DFT results

crystal; symmetry; system; method; remark; result; measured
TiTa3; Fm-3m; (110) surface; the study of adsorption in HSE06+D4 (starting from r²SCAN's structures); -; HSE06+D4 adsorption energy of hydrogen -1.24 eV; -
cubic bismuth; #225; NSP calculation; r2SCAN meta-GGA; -; formation energy from the elements 0.31 eV per atom; -
trigonal GeSb₄Se₇; #164; -; an optimally tuned hybrid (PBE-based); -; "tuned amount of Fock exchange in the short range 19.4 %; spread of the Wannier function used for tuning 5.36 Å²"; -
MgGaAlO4; P4122; Mg on Al's site; the study of a defect (r²SCAN, against HSE06's band edges, with one trapped carrier's self-interaction removed); -; defect formation energy E_f (EF at midgap, most favorable chemical potentials) 0.39 eV; -
hexagonal AlB₈NbTa₂; #191; -; r2SCAN meta-GGA; -; magnetic moment per atom 0.00 μ_B/atom; -
ZrNi15Sb4; P4/mmm; -; r2SCAN meta-GGA; -; formation energy from the elements -0.14 eV per atom; -
cubic IMg₁₆S₁₅; #217; (110) face; r2SCAN meta-GGA; -; surface energy per unit area 0.59 J/m²; -
tetragonal Nb₃Te₂; #139; -; r²SCAN+D3; -; "crystal density 7.96 g/cm3; E_compound − E_competing phases 7 meV atom⁻¹; electronic density of states at the Fermi level N(EF) 0.51 per eV per atom"; -
tetragonal Cd₅S₄Te; #82; -; derived from a search for surface states (r²SCAN); may differ on a face or cut of like energy; surface-to-bulk band gap ratio (semilocal DFT) 100 %; -
ordered chalcopyrite zinc tin phosphide; -; -; r2SCAN meta-GGA; -; computed band gap Eg 1.25 eV; band gap = 1.66 eV (chalcopyrite, at Γ)
NaAg8Al4; I4/mmm; neutral Al vacancy; r2SCAN meta-GGA; -; change in net spin moment caused by a single vacancy 0.00 Bohr magnetons; -
Fe7Ir; Im-3m; -; r2SCAN meta-GGA; -; mean atomic volume 12.2 Å³/atom; -
orthorhombic BaO₇Si₂Zn₂; #63; -; r²SCAN, of the electrons alone, at long wavelengths; -; "Δn 0.047; index of refraction 1.698"; -
trigonal Al₃Ca₃O₁₄SbSi₂; #150; hydrogen interstitial (Hᵢ); derived from HSE06, and from the study of a defect (r²SCAN, against HSE06's band edges); -; defect formation energy of hydrogen in the +1 charge state at the hydrogen donor transition level 2.15 eV; -
L12 AuCu₃; -; -; r2SCAN meta-GGA; -; mean atomic volume 13.0 Å³/atom; volume = 13.08 Å³/atom (diffraction)
tetragonal Al₂Ir₃Ta; #123; (103) face; the study of adsorption in HSE06 (starting from r²SCAN's structures); -; "ΔE_H* (HSE06) -0.95 eV; ΔE_S* (HSE06) -3.006 eV; HSE06 adsorption energy of H relative to that of S 2.05 eV"; -
trigonal IrLi₁₇O₃₆Ta₁₈; #164; -; r2SCAN meta-GGA; -; formation energy from the elements -2.46 eV per atom; -
tetragonal PrRbTe₄; #125; (001) face; r2SCAN meta-GGA; may be polar; surface energy per unit area 0.55 J/m²; -
orthorhombic Ba₃MoN₄; #61; -; HSE06 hybrid DFT; -; mean atomic volume 21.5 Å³/atom; -
hexagonal Cu₂Ni₃Tb; #191; (101̄0) face; the study of adsorption in HSE06+D4 (starting from r²SCAN's structures); -; "HSE06+D4 adsorption energy of oxygen -2.13 eV; HSE06+D4 adsorption energy of nitrogen -1.06 eV; difference in adsorption energies ΔE_ads(N) − ΔE_ads(O) from D4-corrected HSE06 1.06 eV"; -
orthorhombic AlGaNiO₄; #74; (001) face; r2SCAN meta-GGA; on (001), next to Ni and O; "r²SCAN barrier height ΔE‡ for dissociating adsorbed H₂ 0.22 eV; H₂ dissociation TS energy (r2SCAN) -0.14 eV"; -
cubic BaMoO₃; -; (210) face; DFT (PBEsol); -; surface energy per unit area 1.48 J/m²; -
orthorhombic HfNZr₂; #20; -; r²SCAN+rVV10; -; computed band gap Eg 0.00 eV; -
monoclinic Ga₄Ti₃; #10; -; r2SCAN meta-GGA; -; formation energy from the elements -0.50 eV per atom; -